Computed values

At the AM05 level, BrCl2Cs3 (space group Cmcm) shows a theoretical band gap of 4.59 eV.
At the r²SCAN+rVV10 level, CoGe3Y2 (space group Cm) shows a volume of 18.9 Å³/atom.
According to PBEsol, Br6GeNa2Sn (space group R3) (remark: without LO-TO splitting) has a top optical phonon of 170 cm-1.
According to Stillinger-Weber (force field), HgSe2TeZn2 (space group Cm) (remark: without LO-TO splitting) has a top optical phonon of 321 cm-1.
At the WC level, BaIrRh (space group Imma) shows a density of states within about 0.2 eV of the Fermi level of 1.205 states/eV per atom.
At the rVV10 level, ClH2HgN (space group Pmma) shows a volume of 15.4 Å³/atom.
At the r2SCAN level, LuInSi2O7 (space group C2) shows a density of 5.642 g/cm³, a mean distance to the nearest neighbour of 1.725 Å, a lattice constant a of 6.706 Å, a lattice constant b of 8.725 Å, a lattice constant c of 4.712 Å and a β of the conventional cell of 102.1 °.
According to LDA, CaMgTe2 (space group P4/mmm) has a lowest optical phonon at the zone centre (negative if imaginary) of 40.85 cm⁻¹.
According to PBEsol, B7NP6 (space group I-4m2) (-1.2% uniaxial strain parallel to [001]) has a lowest optical phonon at the zone centre (negative if imaginary) of 99.62 cm⁻¹.
At the r2SCAN level, NbO4Tl3 (space group Imm2) (remark: without LO-TO splitting) shows a top optical phonon of 825 cm-1.
According to rVV10, GeScTe3 (space group P-31m) has a volume of 31.8 Å³/atom.
According to r2SCAN, MgO (space group P42/mnm) (-1.5% uniaxial strain along [110]) (remark: doubtful: differences from other cells or methods may come from unequal k-meshes, smearings or other settings; without LO-TO splitting) has a top optical phonon of 632 cm-1. Measurements on unstrained MgO (rocksalt, Fm-3m) find a highest zone-centre phonon of 396.5 cm⁻¹ (single crystal, 295 K, infrared reflectance).
According to MACE-MPA-0+D3(BJ) (machine-learned potential), K4PtP2S8 (space group P-1) has a shear modulus (Hill average) of 9.41 GPa, a Young's modulus (Hill average) of 24.47 GPa, a Poisson's ratio (Hill average) of 0.300, a longitudinal speed of sound in a polycrystal of 3.359 km/s, a transverse speed of sound in a polycrystal of 1.794 km/s and an elastic Debye temperature of 203.1 K.
According to HSE06, AcH6Rh (space group R-3m) (-1% equibiaxial strain in (0001)) has a volume of 9.9 Å³/atom.
At the PET-OMat-S (machine-learned potential) level, Ag3CrS4 (space group P-43m) shows a shear modulus (Hill average) of 8.28 GPa, a Young's modulus (Hill average) of 22.02 GPa, an elastic constant C11 of 39.37 GPa, an elastic constant C12 of 12.76 GPa, an elastic constant C44 of 5.96 GPa and a Poisson's ratio (Hill average) of 0.330.
At the r2SCAN level, AlAs3In3N (space group Cm) shows a density of states within about 0.2 eV of the Fermi level of 0.064 states/eV per atom.
According to PBEsol, V3Hg (space group Pm-3n) has a bulk modulus of 181 GPa.
According to HSE06, AlCo3 (space group Fm-3m) (remark: doubtful: the run may have ended in a false, metastable or unconverged electronic or spin state; without LO-TO splitting) has a top optical phonon of 340 cm-1.
According to HSE06+BSE, Br2ClIn (space group P1) has a binding energy of the lowest direct exciton of 0.973 eV, an energy of the lowest bright exciton of 3.306 eV and a refractive index at 589 nm with excitons of 2.151.
According to HSE06, CoMoNbTi (space group F-43m) has an elastic constant C44 of 81.36 GPa, a largest spin moment on one atom of 1.737 μB, a Poisson's ratio (Hill average) of 0.286, a longitudinal speed of sound in a polycrystal of 6.074 km/s, a transverse speed of sound in a polycrystal of 3.326 km/s and an elastic Debye temperature of 445.5 K.
According to r2SCAN, elpasolite Br6Cs2NaY has a density of 3.915 g/cm³, a mean distance to the nearest neighbour of 3.036 Å, a lattice constant a of 11.33 Å and a mean distance from the Br site to its 2 nearest neighbours of 2.832 Å. Measurements on Br6Cs2NaY (Fm-3m) find a = 11.305 Å (diffraction). Measurements on Br6Cs2NaY (Fm-3m) find a density of 3.9 g/cm³ (Ce-doped).
At the r2SCAN level, Cu3Mo (space group Pmmn) shows a density of states within about 0.2 eV of the Fermi level of 0.801 states/eV per atom.
According to SCAN, CoO2Pt delafossite (+1.2% equibiaxial strain in (0001)) (remark: doubtful: the average over energy may be far from the value at the Fermi level itself, and can even change the other way) has a density of states within about 0.2 eV of the Fermi level of 0.119 states/eV per atom.
At the M06-2X level, Ca3GeO8Sr3 (space group C2/m) shows a theoretical band gap of 6.08 eV.
At the PBEsol level, FeGeRuTi (space group F-43m) (+1.5% uniaxial strain parallel to [001]) shows a lowest optical phonon at the zone centre (negative if imaginary) of 218.0 cm⁻¹.
According to HISS, Ba4CoCuO6 (space group C2/m) has a theoretical band gap of 3.24 eV.
According to r2SCAN, AuRh2Ti3 (space group P4/mmm) has a net moment of 0.30 μB/atom.
According to PET-OMat-S (machine-learned potential), HfCo2Au (space group P4/mmm) has a volume of 14.4 Å³/atom.
According to EV93, Al3Ga2InP6 (space group P-4m2) (at 1 GPa) has a theoretical smallest direct gap of 2.099 eV.
At the PBEsol level, CaIrSn (space group P4/nmm) (at 1.5 GPa) shows a lowest optical phonon at the zone centre (negative if imaginary) of 86.84 cm⁻¹.
At the r2SCAN level, Ca2N2Sr (space group P-3m1) shows a density of 3.499 g/cm³, a mean distance to the nearest neighbour of 2.487 Å, a lattice constant a of 3.984 Å, a lattice constant c of 6.758 Å and a mean distance from the N site to its 7 nearest neighbours of 2.636 Å.
At the LDA level, AgHg2InSe4 (space group I-42m) shows a highest zone-centre vibration of the computed cell of 206.7 cm⁻¹.